Simulation summary

| Formula | Space group | Case | expt. | Theory | Remark | Highest zone-center phonon frequency [cm⁻¹] |
|---|---|---|---|---|---|---|
| tetragonal RuRhAl₂ | P4/mmm, #123 | - | - | PBEsol | without LO-TO splitting | 357 |
| CdI2-type SiS2 | P-3m1 | +1.5% biaxial strain in the (0001) plane | unstrained SiS2 (bulk chain structure of edge-sharing tetrahedra, Ibam): highest zone-centre phonon 630 cm⁻¹ (Raman) | HSE06+D3 | without LO-TO splitting | 578 |